Computed values

Task: estimate the DFT-PBEsol result for Na4BrF3 [Pm-3m].
Answer: Voigt–Reuss–Hill shear modulus 20.35 GPa, Young's modulus (Voigt–Reuss–Hill average) 50.76 GPa, highest Γ-point phonon frequency of the simulation cell 359.1 cm-1, ν$_{VRH}$ 0.247, polycrystalline longitudinal sound velocity 4.648 km/s and polycrystalline transverse sound velocity 2.694 km/s

Task: estimate the DFT-PBEsol result for L12 LuPt$_{3}$.
Answer: ρ(300 K) 14.2 μΩ-cm

Q: What does GFN1-xTB (tight binding) give for 3C-SiC [F-43m] (at 10 GPa)?
A: The cell volume per atom is 10.8 Å^3/atom.
In the lab, SiC (F-43m) at ambient pressure shows a volume of 10.35 Å³/atom (diffraction).

Task: estimate the rev-vdW-DF2 result for matlockite-type SrFI.
Answer: cell volume per atom 26.9 Å^3/atom

Task: estimate the DFT-PBE result for fcc La [Fm$\bar{3}$m].
Answer: ħω_p (directional average) 5.219 eV and direction-averaged resistivity scaling figure of merit (ρ$_{0λ}$) 8.325 10⁻¹⁶ Ω m²

Q: What does rSCAN give for rock-salt LaP [Fm-3m] (at 2 GPa)?
A: The cell volume per atom is 27.2 Å^3/atom.
In experiments on LaP (Fm-3m) at ambient pressure, the volume is 27.34 Å³/atom (diffraction).

Q: What does DFT-r2SCAN give for fluorite-type PtSn$_{2}$ (-1.5% uniaxial strain along [111])?
A: The computed bandgap is 0.00 eV.

Task: estimate the DFT-PBEsol result for hcp Ag (+1% biaxial strain in the (0001) plane) (remark: without LO-TO splitting).
Answer: highest-frequency Γ mode without LO–TO splitting 179 cm-1

Task: estimate the EAM (force field) result for PtCuAl [P3m1] (remark: doubtful: it relaxed to a cell whose proportions differ from the given one's by over 8%).
Answer: c$_{44}$ 39.13 GPa, ν$_{VRH}$ 0.359, polycrystalline longitudinal sound velocity 4.297 km/s, polycrystalline transverse sound velocity 2.016 km/s and θ$_{D}$ from the mean sound velocity 280.4 K

Task: estimate the DFT (LDA) result for AlB$_{2}$P$_{2}$As [I$\bar{4}$m2] (+1% uniaxial strain along [001]).
Answer: elastic strain energy 1.014 meV/atom and axial stress under uniaxial loading (tensile positive) 2.228 GPa

Q: What does RPBE give for MoZrTiN3 [I4mm]?
A: The density of states N(E) averaged over approximately E$_{F}$ ± 0.2 eV is 0.493 states/eV per atom.

Task: estimate the MACE-MPA-0 (machine-learned potential) result for RbN$_{2}$ [I4/mmm].
Answer: ΔH$_{f}$ -0.22 eV per atom

Task: estimate the DFT-PBEsol result for V$_{2}$C [P$\bar{3}$m1] (on the lattice of Ta2C).
Answer: nearest-neighbor distance averaged over all atoms 2.058 Å and mean V-site bond distance (CN = 3) 2.058 Å

Q: What does DFT-r2SCAN give for InAuPdSn [P3m1]?
A: The cell volume per atom is 21.2 Å^3/atom.

Task: estimate the RPBE result for SnW$_{3}$O$_{8}$ [Immm] (remark: doubtful: it includes the strain energy of another functional's geometry).
Answer: E$_{mix}$ (ref. SnO$_{2}$ and WO$_{2}$, both P42/mnm) 79.36 meV/atom

Q: What does DFT-PBEsol give for ScP$_{2}$ [P6/mmm]?
A: The density of states N(E) averaged over approximately E$_{F}$ ± 0.2 eV is 0.479 states/eV per atom, the mean Fermi speed is 8.124 10⁵ m/s, the c$_{11}$ is 134.5 GPa, the c$_{12}$ is 135.3 GPa, the c$_{13}$ is 50.67 GPa and the c$_{33}$ is 163.2 GPa.

Q: What does PET-OMAD-S (machine-learned potential) give for MgBe$_{7}$ [P$\bar{6}$m2]?
A: The θ$_{D}$ from the mean sound velocity is 993.3 K.

Q: What does r2SCAN+rVV10 give for AuAgLi2 [Fm-3m]?
A: The density of states N(E) averaged over approximately E$_{F}$ ± 0.2 eV is 0.255 states/eV per atom and the mean Fermi speed is 10.17 10⁵ m/s.

Q: What does DFT-PBEsol give for calcite-type MgCO$_{3}$?
A: The electron band mass is 1.18 mₑ.

Task: estimate the DFT (LDA) result for macedonite (PbTiO$_{3}$) (at 10 GPa) (remark: doubtful).
Answer: electron band mass 0.61 mₑ

Q: What does PET-OMAD-S (machine-learned potential) give for Nb [Im-3m] (at 3 GPa)?
A: The Voigt–Reuss–Hill shear modulus is 23.61 GPa, the Young's modulus (Voigt–Reuss–Hill average) is 67.45 GPa, the c$_{11}$ is 208.9 GPa, the c$_{12}$ is 131.8 GPa, the c$_{44}$ is 16.80 GPa and the ν$_{VRH}$ is 0.429.
Experimentally, Nb (Im-3m) at ambient pressure has a Poisson's ratio of 0.392. Experimentally, Nb (bcc, Im-3m) at ambient pressure has a shear modulus of 36.7 GPa, a Young's modulus of 104.9 GPa (polycrystal, 298 K), a C11 of 236 GPa (single crystal), a C12 of 134.5 GPa (single crystal, 300 K) and a C44 of 28.73 GPa (single crystal, 300 K).

Task: estimate the PET-OMAD-S (machine-learned potential) result for rhombohedral Sb [R-3m] (-1% biaxial strain in the (0001) plane).
Answer: cell volume per atom 29.5 Å^3/atom
Experiment gives unstrained Sb (R-3m) a volume of 30.20 Å³/atom (diffraction).

Task: estimate the MS2 result for VW [Pm$\bar{3}$m].
Answer: cell volume per atom 14.3 Å^3/atom

Q: What does DFT (LDA) give for Al$_{3}$BN$_{2}$P$_{2}$ [P$\bar{4}$m2] (+0.8% uniaxial strain along [001])?
A: The cell volume per atom is 12.6 Å^3/atom.